DFT results

In2GaAlS6 [P-6m2] / PBE / lattice parameter along the a axis: 3.997 angstrom / c-axis length: 15.50 angstrom / mass per unit volume: 4.016 g/cm^3 / average nearest-neighbor distance: 2.461 angstrom / shortest Ga nearest-neighbour distance: 2.308 angstrom / maximum distance from Ga to its first-shell neighbors: 2.543 angstrom
SnSi2C3 [P3m1, no. 156] / PET-OMat-S (machine-learned potential) / lowest optical phonon frequency at Γ (imaginary shown as negative): 135.0 1/cm
TiMoAl2 [P4/mmm] / PBE / mass per unit volume: 5.210 g/cm^3 / average nearest-neighbor distance: 2.763 angstrom / lattice parameter along the a axis: 2.763 angstrom / c-axis length: 8.261 angstrom / average distance from the Mo site to its 12 nearest neighbors: 2.803 angstrom
Ba3ZrTi2O9 (barium zirconium titanium oxide) [P4mm, no. 99], (001) biaxial strain, ε = -1.2% / PBEsol / out-of-plane strain ε⊥ for the (001) orientation: 1.676 %
CuCrS2 [R-3m], -3% uniaxial strain along [0001], other dimensions held / PBEsol / electron effective mass m*: 0.84 m0
Ge2Si [C2/m], at 8 GPa / LDA / theoretical bandgap energy: 0.36 eV
ZnMn5Ir2 intermetallic [Amm2, no. 38], fixed MgMn5Ir2 cell / LAK / theoretical bandgap energy: 0.00 eV
TiGe2 [Cmcm] / PET-OMat-S (machine-learned potential) / ΔE relative to Immm: -126.9 meV atom⁻¹
Ti3Cu2Al intermetallic [Pmmn, no. 59], uniaxial [010] strain of +1.6% / SevenNet-0 (machine-learned potential) / mean atomic volume: 15.1 Å3/atom
CdCuO2 [P4/mmm] / LDA / density of states within about 0.2 eV of the Fermi energy: 0.185 states/eV per atom / mean carrier speed at the Fermi energy: 6.290 10⁵ m/s
AgGaSSe, 2D slab / PBEsol / density of states within about 0.2 eV of the Fermi energy: 0.678 states/eV per atom
YPtIn intermetallic [P-62m, no. 189] / PBEsol / density of states within about 0.2 eV of the Fermi energy: 0.667 states/eV per atom
GaAlAsSb [R3m], at 1 GPa / PBE / lattice parameter along the a axis: 4.197 angstrom / c-axis length: 20.63 angstrom / mass per unit volume: 4.644 g/cm^3 / average nearest-neighbor distance: 2.528 angstrom
Ba2SrTi3O9 (barium strontium titanium oxide) [Amm2, no. 38], (001) biaxial strain, ε = +0.8% / PBEsol / lattice parameter along the a axis: 3.967 angstrom / b lattice parameter: 5.651 angstrom / c-axis length: 16.77 angstrom / mass per unit volume: 5.741 g/cm^3 / average nearest-neighbor distance: 2.071 angstrom / shortest Ti nearest-neighbour distance: 1.872 angstrom
IrPtSi2 [Pmn21], +1% uniaxial strain along [100] / LDA / density of states within about 0.2 eV of the Fermi energy: 0.131 states/eV per atom
ScGaAl2N4 [Pm], +5.4% shear strain between [001] and [010] / PBE / average nearest-neighbor distance: 1.926 angstrom / shortest Ga nearest-neighbour distance: 1.927 angstrom / maximum distance from Ga to its first-shell neighbors: 1.998 angstrom
LiSrP (lithium strontium phosphide) [P-62m, no. 189] / PBEsol / bulk elastic modulus: 46 GPa
LiScCoH5 [P4/nmm], +3% biaxial strain in the (001) plane, other dimensions held / PET-OMat-S (machine-learned potential) / lowest optical phonon frequency at Γ (imaginary shown as negative): 69.29 1/cm
PdWS3Se [P3m1, no. 156], external pressure of 3 GPa / rev-vdW-DF2 / (V − V0)/V0: -5.561 %
Ca2P (calcium phosphide) [R-3m, no. 166], (0001) biaxial strain, ε = -0.5% / r2SCAN+D3(BJ) / lattice parameter along the a axis: 4.176 angstrom / c-axis length: 20.26 angstrom / mass per unit volume: 1.809 g/cm^3 / average nearest-neighbor distance: 2.817 angstrom / shortest P nearest-neighbour distance: 2.817 angstrom / maximum distance from P to its first-shell neighbors: 2.817 angstrom
hexagonal diamond Si [P63/mmc] / PBEsol / theoretical bandgap energy: 0.29 eV; vs experiment: band gap = 1.2 eV (4-layer polytype, optical transmission)
L12 AuCu3 [Pm-3m, no. 221], uniaxial [001] strain of +3% / LDA / mean atomic volume: 12.4 Å3/atom; vs experiment: unstrained AuCu3 (Pm-3m): volume = 13.08 Å³/atom (diffraction)
Ag2BiSn intermetallic [P-6m2, no. 187] / PBE / enthalpy of formation: 0.13 eV/atom
SbBAs2 [P-3m1, no. 164] / SCAN (remark: doubtful: it includes the strain energy of another functional's geometry) / enthalpy of formation: 0.28 eV/atom